First-principles data

According to SCAN+rVV10, MnMg₃O₄ (Pmmm, #47) has a magnetic moment of 0.00 μB per atom.
At the DFT-r2SCAN level, SnAg₂Se₂Te (Cmc2₁, #36) (at 1 gigapascals) shows a V/N of 29.1 A^3/atom.
According to DFT-HSE06, HgTe (P63/mmc) (remark: doubtful: it relaxed to a cell whose proportions differ from the given one's by over 8%) has a D(E) averaged from about 0.2 eV below to about 0.2 eV above E_F of 0.195 states/eV per atom and an avg. Fermi velocity v_F of 1.764 10⁵ m/s.
At the MACE-MPA-0 (machine-learned potential) level, Pt₃Co₃FeMn (P4mm, #99) shows an E_form of -0.13 eV atom⁻¹.
At the GFN1-xTB (tight binding) level, Al₈P₇As (Fmm2, #42) shows an elastic Debye temperature θ_D of 461.7 K.
According to SevenNet-l3i5 (machine-learned potential), KBa2O6I (R-3) (-0.8% uniaxial strain along [11-20]) has a V/N of 17.1 A^3/atom.
At the DFT-r2SCAN level, Zn₃Au₂Ni₃ (P-4m2, #115) (-0.75% strain applied along the [001] axis) shows an average transverse strain of 0.297 %.
At the DFT-PBEsol level, MnCu3 (Pm-3m) (remark: not the ground state) shows a lowest optical phonon frequency at Γ (imaginary shown as negative) of 164.5 cm⁻¹.
At the DFT-PBEsol level, AgMn₂Nb₃ (P4/mmm, #123) shows a bulk elastic modulus of 192 GPa.
At the DFT-HSE06 level, silver copper sulfide (Cmcm, #63) shows a calculated VBM–CBM gap of 0.73 eV. In experiments on AgCuS (room-temperature orthorhombic (beta), Cmc21), the band gap is 0.9 eV (optical diffuse reflectance).
At the B3PW91 level, CaPbTe2 (P4/mmm) shows a calculated VBM–CBM gap of 1.88 eV.
According to DFT-PBEsol, NiCoAg₅Fe₃ (Pm, #6) has a D(E) averaged from about 0.2 eV below to about 0.2 eV above E_F of 0.874 states/eV per atom, a spin polarization around the Fermi energy of -68.12 % and a maximum local spin moment of 2.835 Bohr magnetons.
At the rMS-RPBEl level, TiSrH₄ (R-3m, #166) shows a D(E) averaged from about 0.2 eV below to about 0.2 eV above E_F of 0.328 states/eV per atom.
At the r2SCAN-L level, In₂PdRh (P4/mmm, #123) (starting from P4/mmm structure 1) shows an E_form of -0.46 eV atom⁻¹.
At the AM05 level, AuRbCs₄O₂Se (P4/mmm, #123) shows a V/N of 35.8 A^3/atom.
At the r2SCAN+D3(BJ)-ATM level, CIn4Cl6O (R3m) (at 1 GPa) (remark: doubtful) shows a hole eff. mass (directional harmonic avg.) of 1.137 m0.
According to r2SCAN+D3(BJ), C₃H₆N₈ (P-1, #2) (remark: doubtful) has an electron effective mass m* of 4.17 m0.
At the DFT-HSE06 level, MnIrO4 (P2/m) (-1% biaxial strain in the (100) plane) (remark: doubtful) shows a magnetic moment of 0.33 μB per atom.
At the DFT-r2SCAN level, BaSe₂Mo₂O₁₁ (Cmc2₁, #36) (+2.25% isotropic strain within the (010) plane) shows an electron effective mass m* of 2.29 m0.
At the HSE12s+SOC level, Y3Ru2Pb (P4/mmm) shows a D(E) averaged from about 0.2 eV below to about 0.2 eV above E_F of 0.471 states/eV per atom.
At the DFT-HSE06 level, A15 AuV₃ (-2% strain applied along the [110] axis) shows a D(E) averaged from about 0.2 eV below to about 0.2 eV above E_F of 0.609 states/eV per atom.
At the rMS-RPBEl level, HfTi₂SrO₆ (P-6m2, #187) (remark: doubtful: it includes the strain energy of another functional's geometry) shows an E_form of -2.25 eV atom⁻¹.
According to DFT-HSE06, NiAs-type BaO (P63/mmc) (at 16 GPa) has an electron effective mass m* of 0.46 m0. As measured, BaO (phase not stated) at ambient pressure has an electron mass of 0.86 m_e (500 to 700 K, polaron, Hall mobility).
According to DFT (LDA), Zr2Ir2Al3Ga (Cm) (+1% biaxial strain in the (010) plane) has a calculated VBM–CBM gap of 0.00 eV.